Calculated properties

Pb2CGe (space group No. 160), +5.4% shear strain between [0001] and [1-100] | LDA | density of states at the Fermi level: 0.264 states/eV per atom
alpha-GeS | rev-vdW-DF2 | lattice constant a: 10.57 Å | lattice constant b: 3.685 Å | lattice constant c: 4.278 Å | density: 4.175 g/cm³ | mean distance to the nearest neighbour: 2.461 Å | shortest distance from Ge to its first shell of neighbours: 2.461 Å [experiment: a = 10.481, b = 3.646, c = 4.299 Å (diffraction, on the paper's own axes), density 4.2 g/cm³ (orthorhombic, B16 type)]
CdSnCs2I6 (space group No. 83), +0.75% biaxial strain in the (100) plane | PBEsol (remark: doubtful) | mean electron effective mass: 0.37 electron masses
VHgMnO4 (space group No. 63) | r2SCAN | net magnetic moment: 0.00 μB per atom
Ca4SiIBr3 (space group P-43m) | PBE (remark: doubtful: it includes the strain energy of another functional's geometry) | formation energy: -1.18 eV per atom
Al5GaP3As3 (space group No. 156), -2% biaxial strain in the (0001) plane | r2SCAN | hole mass (harmonic mean over directions): 0.332 m_e | energy relative to the unstrained cell: 10.46 meV/atom | mean in-plane stress, positive in tension: -3.979 GPa
SnO2 (space group P42/mnm), on the lattice of WO2 | HSE06 | theoretical smallest direct gap: 3.402 eV [experiment: unstrained SnO2 (rutile, P42/mnm): band gap 3.7 eV]
AlTlPAs (space group No. 156) | PBEsol | density: 5.639 g/cm³ | mean distance to the nearest neighbour: 2.492 Å | lattice constant a: 4.101 Å | lattice constant c: 6.819 Å | mean distance from the Tl site to its 4 nearest neighbours: 2.610 Å
Be2KBO3F2 (space group No. 167) | r2SCAN | theoretical band gap: 6.98 eV [experiment: Be2KBO3F2 (R32): optical gap 8.45 eV (UV absorption edge)]
NbO2Br (space group No. 123) | PBE0@PBE | theoretical smallest direct gap: 3.639 eV
Sb2Te3, ultrathin sheet, +1.5% biaxial strain in its plane | LDA | electron affinity: 4.71 eV
LuSi2TaO8 (space group No. 82), +2.4% biaxial strain in the (001) plane | SCAN | theoretical smallest direct gap: 3.623 eV
In3P2As (space group No. 44) | PBE | theoretical band gap: 0.00 eV
HfVO4 (space group P-4m2) | r2SCAN | volume: 10.1 Å³ per atom
WMoS2Se2 (space group P-6m2), +1% biaxial strain in the (0001) plane, other dimensions held | PBE+D3(BJ) (remark: without LO-TO splitting) | highest zone-center phonon frequency: 450 cm⁻¹
Cu3Au-type Ni3Mn | r2SCAN+rVV10 | formation energy: -0.21 eV per atom